Simulation summary

Task: estimate the PET-OMat-S (machine-learned potential) result for In₂Ga₂AlP₅ (indium gallium aluminum phosphide) [R3m] (under biaxial strain of -3.6% in the (0001) plane).
Answer: atomic volume 22 Å^3/atom

Task: estimate the r²SCAN result for Sr4Ni9O17 [C2].
Answer: largest single-site spin moment (m_max) 1.860 Bohr magnetons

Task: estimate the PBEsol result for Sr₂ScNbO₆ (strontium scandium niobium oxide) [I4/m] (under uniaxial strain of +3% in the [100] direction, other dimensions fixed) (remark: doubtful).
Answer: hole effective mass (harmonic mean over directions) 2.055 m_e

Q: What does PBEsol give for VWN₂ (vanadium tungsten nitride) [Pmn2₁] (under biaxial strain of +4.5% in the (001) plane)?
A: The mean density of states in a window of roughly ±0.2 eV centred on E_F is 0.629 states/eV per atom, the elastic strain energy is 34.99 meV/atom and the average of the two in-plane principal stresses (tension taken as positive) is 10.19 GPa.

Q: What does SevenNet-0+D3(BJ) (machine-learned potential) give for HfPtSe₄ (hafnium platinum selenide) [P2/m] (under biaxial strain of +1.2% in the (100) plane)?
A: The atomic volume is 22 Å^3/atom.

Q: What does PBE give for CaNa₂NI [P4/mmm] (uniaxial [100] strain of +3%)?
A: The elastic strain energy is 2.621 meV/atom and the stress along the uniaxial loading direction (positive for tension) is 1.162 GPa.

Task: estimate the vdW-DF-C09 result for ordered Zr₀.₂₅Ti₀.₇₅O₂ [Cm].
Answer: electron effective mass 0.64 m_e

Task: estimate the PBE result for Ti₂GaP₃ (titanium gallium phosphide) [P-6m2] (remark: doubtful: it includes the strain energy of another functional's geometry).
Answer: formation enthalpy -0.6 eV atom⁻¹

Task: estimate the LDA result for HfZrO4 [Pmmn] (+0.5% uniaxial strain along [100]).
Answer: electron effective mass 0.83 m_e

Q: What does SevenNet-l3i5 (machine-learned potential) give for rock-salt YS [Fm-3m]?
A: The atomic volume is 21 Å^3/atom.
Measurements on it find a volume of 20.65 Å³/atom (diffraction).

Q: What does GFN1-xTB (tight binding) give for MoWS₃Se [P3m1] (under biaxial strain of +1% in the (0001) plane)?
A: The hole effective mass (harmonic mean over directions) is 0.674 m_e, the elastic strain energy is 2.222 meV/atom and the average of the two in-plane principal stresses (tension taken as positive) is 1.973 GPa.

Q: What does PBE give for intermetallic Y₂Mn₅Co₁₂ [R-3m]?
A: The formation enthalpy is 0.0 eV atom⁻¹.

Task: estimate the PBEsol result for a 2D sheet of ordered Hf₀.₅Ti₀.₅S₂.
Answer: hole effective mass (harmonic mean over directions) 0.187 m_e

Q: What does PBEsol give for NbNa₂AsO₆ [R32]?
A: The formation enthalpy is -1.6 eV atom⁻¹.

Task: estimate the r²SCAN result for intermetallic Cu₄PdNiSn₂ [Pmm2].
Answer: atomic volume 14 Å^3/atom

Q: What does HSEsol+SOC give for ordered NiTe₀.₅Se₀.₅ [P-6m2]?
A: The computed E_gap is 0.0 eV.

Q: What does PET-OMat-S+D3(BJ) (machine-learned potential) give for Al3P2As [Pmn21]?
A: The atomic volume is 21 Å^3/atom.

Q: What does PET-MAD-S 1.6 (machine-learned potential) give for ordered Sc₀.₅Al₀.₅N [P3m1] (lattice parameters set to GaAlN₂ values) (remark: without LO-TO splitting)?
A: The highest Γ-point phonon frequency is 896 cm-1.

Q: What does rigid-ion Morse (force field) give for zinc metasilicate (ZnSiO₃) [Cm] (remark: without LO-TO splitting)?
A: The highest Γ-point phonon frequency is 961 cm-1.

Q: What does PET-MAD-S 1.6 (machine-learned potential) give for ordered Hg₀.₃₇₅Zn₀.₆₂₅Se [Pm]?
A: The atomic volume is 25 Å^3/atom.

Q: What does LDA give for ordered W₀.₅Mo₀.₅S₂ [P-6m2] (pressurized to 0.5 GPa) (remark: without LO-TO splitting)?
A: The highest Γ-point phonon frequency is 474 cm-1.

Q: What does r²SCAN give for B2 AgMg [Pm-3m]?
A: The lattice parameter a is 3.300 Å, the mass density is 6.108 g/cm3 and the ⟨d_NN⟩ is 2.858 Å.
As measured, AgMg (Pm-3m) has a = 3.31 Å (β, cP2) and a density of 6.07 g/cm³ (beta', single crystal, 200 K).

Task: estimate the LDA result for WHfO₄ (tungsten hafnium oxide) [Cmmm] (lattice parameters set to WTiO₄ values).
Answer: mean density of states in a window of roughly ±0.2 eV centred on E_F 0.527 states/eV per atom

Task: estimate the rSCAN result for Sn2Si5 [Imma] (on the lattice of Ge2Si5).
Answer: mean density of states in a window of roughly ±0.4 eV centred on E_F 0.104 states/eV per atom